crystal  space group  method  volume [Å³/atom]  experimental value
B2CuRh5Sc2  P4/mbm, No. 127  r2SCAN meta-GGA  12.9  -
AsBe3GaTe3  R3m, No. 160  r2SCAN+rVV10  22.4  -
ordered AgInTe1.5S0.5  C2, No. 5  HSE06 hybrid DFT  31.6  -
27R-silicon carbide  R3m, No. 160  r2SCAN meta-GGA  10.3  volume = 10.34 Å³/atom (27-layer polytype, diffraction)
BiO6Rb2Ta  Fm-3m, No. 225  HSE06 hybrid DFT  13.8  -
B3Os2Y  Cmcm, No. 63  r2SCAN meta-GGA  11.4  -
Ti6O11(OH)2  C2/m  r2SCAN+rVV10  11.9  -
BaI4Mn  I41/amd, No. 141  r2SCAN+U  48.9  -
LiFeO2  C2/m  r2SCAN+U  8.9  -
F7InTe  P-1, No. 2  r2SCAN+rVV10  15.4  -
Cr3S4V  P-1, No. 2  r2SCAN meta-GGA  16.4  -
Fe2SiO4F  C2/m  r2SCAN+U  12.5  -
C11I2La8N22  C2/m, No. 12  r2SCAN+rVV10  16.8  -
Pt4B3  R3m  r2SCAN meta-GGA  12.3  -
magnesium boron nitride (Mg3BN3)  P4/mmm, No. 123  r2SCANh  10.6  Mg3BN3 (P63/mmc): volume = 12.46 Å³/atom (diffraction)
AgBi4Li3Mn4  P-4m2, No. 115  r2SCAN+rVV10  23.1  -